DFT results

With HSEsol, we obtain for hexagonal W5B21 (P63/m) (remark: perhaps far from converged in the k-mesh) an orientation-averaged shear modulus G of 271 GPa, an E_iso of 630 GPa and a Poisson's ratio (polycrystalline average) of 0.162.
With RPBE, we obtain for AlB2-type CrB2 (P6/mmm) an orientation-averaged shear modulus G of 180 GPa, an E_iso of 430 GPa, a Poisson's ratio (polycrystalline average) of 0.194, a C11 of 574 GPa, a C12 of 120 GPa and a C13 of 90.7 GPa. As measured, CrB2 (P6/mmm) has a shear modulus of 175 GPa (single crystal, 300 K, rectangular parallelepiped resonance), a Young's modulus of 540 GPa, a Poisson's ratio of 0.207 (300 K, Hill average of measured elastic constants), a C11 of 583.7 GPa (single crystal, 300 K, rectangular parallelepiped resonance), a C12 of 117.3 GPa (single crystal, 300 K, rectangular parallelepiped resonance) and a C13 of 119.7 GPa (single crystal, 300 K, rectangular parallelepiped resonance).
Calculations on cubic Ni2SiO4 (Fd-3m) with HSE06+D3 (remark: D3 may have made this false) yield an orientation-averaged shear modulus G of 112 GPa, an E_iso of 290 GPa, a Poisson's ratio (polycrystalline average) of 0.302, a C11 of 396 GPa, a C12 of 168 GPa and a C13 of 168 GPa. In experiments on Ni2SiO4 (Fd-3m), the shear modulus is 106 GPa (spinel, single crystal, 298 K), the C11 is 366 GPa (spinel, single crystal, 298 K) and the C12 is 155 GPa (spinel, single crystal, 298 K). In experiments on Ni2SiO4 (olivine, Pnma), the Poisson's ratio is 0.29 (single crystal, 298 K, Hill average of single-crystal constants, Brillouin scattering).
With BLYP, we obtain for hexagonal close-packed Os an orientation-averaged shear modulus G of 220 GPa, an E_iso of 544 GPa, a Poisson's ratio (polycrystalline average) of 0.239, a C11 of 624 GPa, a C12 of 194 GPa and a C13 of 198 GPa. As measured, it has a shear modulus of 275.2 GPa (single crystal, Hill average of measured single-crystal constants), a Young's modulus of 620 GPa (hexagonal, 298 K), a Poisson's ratio of 0.25 (hcp), a C11 of 749.5 GPa (single crystal, 300 K), a C12 of 229.9 GPa (single crystal, 300 K) and a C13 of 217.8 GPa (single crystal, 300 K).
With vdW-DF2, we obtain for scheelite LiYF4 an orientation-averaged shear modulus G of 33.7 GPa, an E_iso of 88.6 GPa, a Poisson's ratio (polycrystalline average) of 0.313, a C11 of 118 GPa, a C12 of 50.0 GPa and a C13 of 58.0 GPa. When it is measured, the shear modulus is 32 GPa, the Young's modulus is 75 GPa (tetragonal, single crystal, 300 K), the Poisson's ratio is 0.33 (laser rod material), the C11 is 121 GPa (single crystal), the C12 is 60.9 GPa (single crystal) and the C13 is 52.6 GPa (single crystal).
Calculations on ZnSe with PBE0 yield an orientation-averaged shear modulus G of 29.6 GPa, an E_iso of 76.8 GPa, a Poisson's ratio (polycrystalline average) of 0.296, a C11 of 87.6 GPa, a C12 of 50.4 GPa and a C13 of 50.4 GPa. Measurements on it find a shear modulus of 28.9 GPa (polycrystal, ultrasonic pulse-echo overlap), a Young's modulus of 68.9 GPa, a Poisson's ratio of 0.28 (polycrystal, CVD), a C11 of 90 GPa (cubic) and a C12 of 48.81 GPa (single crystal).
With r²SCAN, we obtain for LiH (Fm-3m) an orientation-averaged shear modulus G of 44.4 GPa, an E_iso of 94.4 GPa, a Poisson's ratio (polycrystalline average) of 0.0644, a C11 of 83.3 GPa, a C12 of 12.6 GPa and a C13 of 12.6 GPa. As measured, it has a shear modulus of 35.9 GPa (polycrystal, 298 K, 6Li isotope, ultrasound), a Young's modulus of 78.1 GPa (polycrystal, 298 K, 6Li isotope, ultrasound), a Poisson's ratio of 0.106 (isotropic average of measured elastic constants), a C11 of 63.6 GPa (single crystal, ultrasonic sound velocity) and a C12 of 14.8 GPa (NaCl type, single crystal, 298 K, 7Li isotope, ultrasonic).
With GGA-PBEsol, we obtain for uraninite (UO2) an orientation-averaged shear modulus G of 97.3 GPa, an E_iso of 255 GPa, a Poisson's ratio (polycrystalline average) of 0.308, a C11 of 398 GPa, a C12 of 133 GPa and a C13 of 133 GPa. In experiments on it, the shear modulus is 83 GPa (isotropic average of measured elastic constants), the Young's modulus is 193 GPa (ceramic, typical value), the Poisson's ratio is 0.32, the C11 is 389.3 GPa (298 K) and the C12 is 121 GPa (cubic, single crystal, 298 K).
With PBE+D3, we obtain for rock-salt RbF (Fm-3m) an orientation-averaged shear modulus G of 14.0 GPa, an E_iso of 35.8 GPa, a Poisson's ratio (polycrystalline average) of 0.282, a C11 of 57.7 GPa, a C12 of 12.2 GPa and a C13 of 12.2 GPa. As measured, RbF (Fm-3m) has a shear modulus of 13 GPa (rocksalt), a Young's modulus of 33.35 GPa (NaCl structure, polycrystal, 298 K, Voigt-Reuss-Hill average of single-crystal constants, from single-crystal elastic constants), a Poisson's ratio of 0.303 (rock salt, single crystal, 300 K, Hill average from single-crystal constants, ultrasonic pulse), a C11 of 55.2 GPa (NaCl type, single crystal, 298 K) and a C12 of 14 GPa (295 K).
With r²SCAN, we obtain for CuAl2-type Zr2Ni an orientation-averaged shear modulus G of 17.4 GPa, an E_iso of 49.9 GPa, a Poisson's ratio (polycrystalline average) of 0.432, a C13 of 88.8 GPa, a C33 of 161 GPa and a C44 of 24.3 GPa. When it is measured, the C13 is 85 GPa (CuAl2 (C16) type), the C33 is 144.8 GPa (single crystal, 293 K) and the C44 is 23.99 GPa (single crystal, 293 K). When Zr2Ni (I4/mcm) is measured, the Young's modulus is 76.82 GPa (polycrystal, film, nanoindentation).
Calculations on scheelite-type LiGdF4 with PBE+D3 yield an orientation-averaged shear modulus G of 30.6 GPa, an E_iso of 81.4 GPa, a Poisson's ratio (polycrystalline average) of 0.330, a C11 of 113 GPa, a C12 of 53.7 GPa and a C13 of 60.4 GPa.
Calculations on D03-ordered Fe3Al with PBE+D3 yield an orientation-averaged shear modulus G of 84.6 GPa, an E_iso of 221 GPa, a Poisson's ratio (polycrystalline average) of 0.305, a C11 of 232 GPa, a C12 of 167 GPa and a C13 of 167 GPa. Experimentally, it has a Young's modulus of 141 GPa, a C11 of 171 GPa (298 K) and a C12 of 131 GPa (sound velocities).
With HSE, we obtain for monoclinic LaPO4 an orientation-averaged shear modulus G of 52.2 GPa, an E_iso of 135 GPa, a Poisson's ratio (polycrystalline average) of 0.297, a C11 of 245 GPa, a C12 of 73.4 GPa and a C13 of 71.6 GPa. Experimentally, it has a shear modulus of 58 GPa (polycrystal), a Young's modulus of 133 GPa (monazite) and a Poisson's ratio of 0.28 (monazite).
Calculations on rock-salt RbI (Fm-3m) with MS2 yield an orientation-averaged shear modulus G of 5.41 GPa, an E_iso of 13.9 GPa, a Poisson's ratio (polycrystalline average) of 0.286, a C11 of 26.6 GPa, a C12 of 3.0 GPa and a C13 of 3.0 GPa. Measurements on it find a shear modulus of 5.03 GPa (NaCl structure, polycrystal, 298 K, Voigt-Reuss-Hill average of single-crystal constants, from single-crystal elastic constants), a Young's modulus of 13 GPa (polycrystal, 298 K), a Poisson's ratio of 0.303 (isotropic average of measured elastic constants), a C11 of 25.6 GPa (rock-salt, single crystal, 300 K) and a C12 of 3.82 GPa (cubic, single crystal, 300 K).
Calculations on CeCu2Si2 (I4/mmm) with optB86b-vdW yield an orientation-averaged shear modulus G of 75.6 GPa, an E_iso of 187 GPa, a Poisson's ratio (polycrystalline average) of 0.237, a C11 of 214 GPa, a C12 of 53.1 GPa and a C13 of 84.6 GPa.
With PBE0, we obtain for orthorhombic Sr2Co2O5 (Ima2) an orientation-averaged shear modulus G of 51.9 GPa, an E_iso of 134 GPa, a Poisson's ratio (polycrystalline average) of 0.288, a C11 of 154 GPa, a C12 of 83.2 GPa and a C13 of 68.1 GPa.
With GGA-PBE, we obtain for half-Heusler TiNiSn (F-43m) an orientation-averaged shear modulus G of 68.0 GPa, an E_iso of 173 GPa, a Poisson's ratio (polycrystalline average) of 0.269, a C11 of 220 GPa, a C12 of 76.9 GPa and a C13 of 76.9 GPa. As measured, TiNiSn (F-43m) has a shear modulus of 67.5 GPa (half-Heusler, isotropic polycrystal, printed as c44, RUS), a Young's modulus of 171.6 GPa (half-Heusler, polycrystal, hot-pressed, RUS) and a Poisson's ratio of 0.271 (half-Heusler, polycrystal, RUS).
With B3LYP, we obtain for cubic Y3Fe5O12 (Ia-3d) an orientation-averaged shear modulus G of 76.4 GPa, an E_iso of 197 GPa, a Poisson's ratio (polycrystalline average) of 0.289, a C11 of 256 GPa, a C12 of 105 GPa and a C13 of 105 GPa. Experimentally, it has a shear modulus of 78.1 GPa (garnet, 296 K, Hill average of single-crystal stiffnesses), a Young's modulus of 200.6 GPa (garnet, 298 K, Hill average of single-crystal stiffnesses), a Poisson's ratio of 0.295 (garnet, 298 K, Hill average of single-crystal stiffnesses), a C11 of 268 GPa (298 K, ultrasonic velocities) and a C12 of 110.6 GPa (garnet, 298 K).
Calculations on kagome CsTi3Bi5 with r2SCAN+D3 yield an orientation-averaged shear modulus G of 17.7 GPa, an E_iso of 44.8 GPa, a Poisson's ratio (polycrystalline average) of 0.264, a C11 of 90.1 GPa, a C12 of 38.8 GPa and a C13 of 15.1 GPa.
Calculations on monoclinic Mg48Si34O85(OH)62 (Pm) with PBE+D3 (remark: it relaxed far from the starting structure) yield an orientation-averaged shear modulus G of 39.3 GPa, an E_iso of 98.4 GPa, a Poisson's ratio (polycrystalline average) of 0.253, a C11 of 97.7 GPa, a C12 of 16.4 GPa and a C13 of 18.8 GPa.
Calculations on cubic Bi4Si3O12 (I-43d) with HSE yield an orientation-averaged shear modulus G of 53.6 GPa, an E_iso of 122 GPa, a Poisson's ratio (polycrystalline average) of 0.136, a C11 of 129 GPa, a C12 of 19.1 GPa and a C13 of 19.1 GPa.
Calculations on cubic Cr (Im-3m) with revPBE yield an orientation-averaged shear modulus G of 122 GPa, an E_iso of 288 GPa, a Poisson's ratio (polycrystalline average) of 0.182, a C11 of 386 GPa, a C12 of 33.2 GPa and a C13 of 33.2 GPa. In the lab, it shows a shear modulus of 115.4 GPa, a Young's modulus of 279 GPa (300 K, bulk), a Poisson's ratio of 0.21 (293 K), a C11 of 346 GPa (single crystal) and a C12 of 68 GPa (bcc, single crystal, 300 K, adiabatic).
Calculations on rutile MnF2 with GGA-PBE yield an orientation-averaged shear modulus G of 27.2 GPa, an E_iso of 73.6 GPa, a Poisson's ratio (polycrystalline average) of 0.354, a C11 of 97.0 GPa, a C12 of 74.8 GPa and a C13 of 68.9 GPa. Measurements on it find a shear modulus of 29.99 GPa (rutile, 293 K, Hill average of single-crystal constants, pulse ultrasonic), a Poisson's ratio of 0.346 (rutile, 298 K, Hill average from single-crystal elastic constants, ultrasonic pulse), a C11 of 105 GPa (single crystal, 200 K, ultrasonic velocity), a C12 of 82 GPa (single crystal, 200 K, ultrasonic velocity) and a C13 of 72.6 GPa (single crystal, 200 K, ultrasonic velocity).
With r2SCAN+rVV10, we obtain for orthorhombic TiOCl (Pmmn) an orientation-averaged shear modulus G of 27.6 GPa, an E_iso of 67.8 GPa, a Poisson's ratio (polycrystalline average) of 0.227, a C11 of 84.9 GPa, a C12 of 28.6 GPa and a C13 of 19.5 GPa.